DFT results

We ran PBE0 on Ti2Ru3Sb2 in R3m and found that its theoretical widest gap near the Fermi level is 1.778 eV and its theoretical gap between filled and empty levels is 1.778 eV. We ran rev-vdW-DF2 on delafossite CuScO2 in R-3m and found that its theoretical widest gap near the Fermi level is 2.252 eV and its theoretical gap between filled and empty levels is 2.252 eV. When it is measured, the optical gap is 3.88 eV (3-layer polytype, powder, UV-vis absorption spectra). We ran GW (G0W0 from r²SCAN) on neutral S_Sn in SnCa2S4 in Pbam (supercell size: 28 atoms) and found that its theoretical widest gap near the Fermi level is 2.057 eV and its theoretical gap between filled and empty levels is 2.057 eV. In the lab, undoped SnCa2S4 (orthorhombic) shows a band gap of 2.32 eV. We ran r²SCAN+D3(BJ) on demicheleite-(Cl) (BiSCl) and found that its theoretical widest gap near the Fermi level is 2.160 eV and its theoretical gap between filled and empty levels is 2.160 eV. In experiments on it, the band gap is 1.89 eV (SbSI type). When a neutral Zn interstitial in Zn4SSe2Te in Amm2 (32-atom cell) is calculated with HSE, the theoretical widest gap near the Fermi level is 1.219 eV and the theoretical gap between filled and empty levels is 1.219 eV. When MgGaAlO4 in C2/m is calculated with revPBE0, the theoretical widest gap near the Fermi level is 6.286 eV and the theoretical gap between filled and empty levels is 6.286 eV. When Zr_Bi (site 1 of 2) in rhombohedral BiBaO3 in R-3 (1 in every 8 substituted) is calculated with r²SCAN, the theoretical widest gap near the Fermi level is 0.234 eV and the theoretical gap between filled and empty levels is 0.000 eV. When Ti3Si5C8 in R3m is calculated with DSH+SOC, the theoretical widest gap near the Fermi level is 1.590 eV and the theoretical gap between filled and empty levels is 1.590 eV. We ran MS2 on neutral Sb_Te (site 1 of 5) in TlGe3SbTe5 in Cm (supercell size: 30 atoms) and found that its theoretical widest gap near the Fermi level is 0.401 eV and its theoretical gap between filled and empty levels is 0.000 eV. We ran HISS on a neutral Br vacancy in a sheet of PtSe2Br2 (20-atom cell) and found that its theoretical widest gap near the Fermi level is 1.149 eV, its theoretical gap between filled and empty levels is 1.149 eV, its net spin moment of the cell is 1 μB and its largest spin moment on one atom is 0.398 μB. We ran HSE on K2PdF3Cl in Amm2 (remark: doubtful) and found that its theoretical widest gap near the Fermi level is 3.340 eV. When HP-Bi2O3 is calculated with HSE, the theoretical widest gap near the Fermi level is 2.738 eV and the theoretical gap between filled and empty levels is 2.738 eV. Experimentally, Bi2O3 (α, monoclinic, P21/c) has a band gap of 2.85 eV. When InAgGeO4 in I-4 is calculated with r²SCAN, the theoretical widest gap near the Fermi level is 0.932 eV and the theoretical gap between filled and empty levels is 0.932 eV. We ran DD-r²SCANH on ZnCd5S5Te in Cm and found that its theoretical widest gap near the Fermi level is 1.937 eV and its theoretical gap between filled and empty levels is 1.937 eV. When neutral Sb_Br (site 2 of 3) in Sr4SbBr5 in C2/m (supercell size: 30 atoms) is calculated with r²SCAN, the theoretical widest gap near the Fermi level is 1.142 eV and the theoretical gap between filled and empty levels is 1.142 eV. When a neutral Zn interstitial in Zn3Al2Te6 in R3 (33-atom cell) is calculated with B3LYP, the theoretical widest gap near the Fermi level is 1.911 eV and the theoretical gap between filled and empty levels is 1.911 eV.